Calculated properties

Task: estimate the r²SCAN result for TiSiO4 [P2].
Answer: mean electron mass 1.79 electron masses

Q: What does HSE06@PBE give for ordered Ge0.5Si2.5N4 [Pm] ((001) in-plane biaxial strain of +3%, no out-of-plane cell relaxation)?
A: The calculated smallest direct gap is 5.239 eV.

Q: What does PET-MAD-S 1.6+D3(BJ) (machine-learned potential) give for In3TeSeS [Cm] (-1% biaxial strain in the (100) plane)?
A: The volume is 30.2 Å³ per atom.

Q: What does LDA give for Mn2NiMgAl4 [Pmmm]?
A: The density of states within about 0.2 eV of the Fermi level is 0.496 states/eV per atom, the spin polarisation near the Fermi level is 12.92 % and the largest spin moment on one atom is 2.852 μB.

Task: estimate the PET-OMat-S (machine-learned potential) result for ordered Si0.5Ge0.5 [P-6m2] (uniaxial [11-20] strain of +2%).
Answer: volume 22.2 Å³ per atom

Task: estimate the SevenNet-0 (machine-learned potential) result for Pb4S2SeTe [Pmmm].
Answer: lowest optical phonon at the zone centre (negative if imaginary) -71.60 cm⁻¹

Task: estimate the r²SCAN result for lisitsynite (KBSi2O6) (uniaxial [001] strain of -1.5%).
Answer: energy relative to the unstrained cell 1.284 meV/atom and uniaxial stress, positive in tension -2.232 GPa

Task: estimate the PBE result for PdCo4Fe5 [P4/mmm] (-1% equibiaxial strain in (001)).
Answer: lattice constant a 2.769 Å, lattice constant c 15.50 Å, density 8.677 g/cm³, mean distance to the nearest neighbour 2.472 Å, shortest distance from Pd to its first shell of neighbours 2.691 Å and longest distance from Pd to its first shell of neighbours 2.769 Å

Q: What does WC give for Fe2GeO4 [Fd-3m]?
A: The density of states within about 0.4 eV of the Fermi level is 0.467 states/eV per atom, the spin polarisation near the Fermi level is -98.67 % and the largest spin moment on one atom is 3.482 μB.
As measured, Fe2GeO4 (Fd-3m) has an ordered moment of 4.05 μB (for Fe, 1.8 K, neutron powder diffraction).

Task: estimate the r²SCAN result for Cu2Co [I4/mmm] (remark: doubtful: the run may have ended in a false, metastable or unconverged electronic or spin state).
Answer: net moment 0.57 μB per atom

Task: estimate the GFN1-xTB (tight binding) result for In2Ga2N3As [Pm] (remark: without LO-TO splitting).
Answer: top optical phonon 472 cm⁻¹

Task: estimate the SevenNet-l3i5+D3(BJ) (machine-learned potential) result for ordered Hf0.8Zr0.2Se2 [P-3m1] (-2.4% equibiaxial strain in (0001)).
Answer: energy relative to the unstrained cell 10.76 meV/atom and mean in-plane stress, positive in tension -3.005 GPa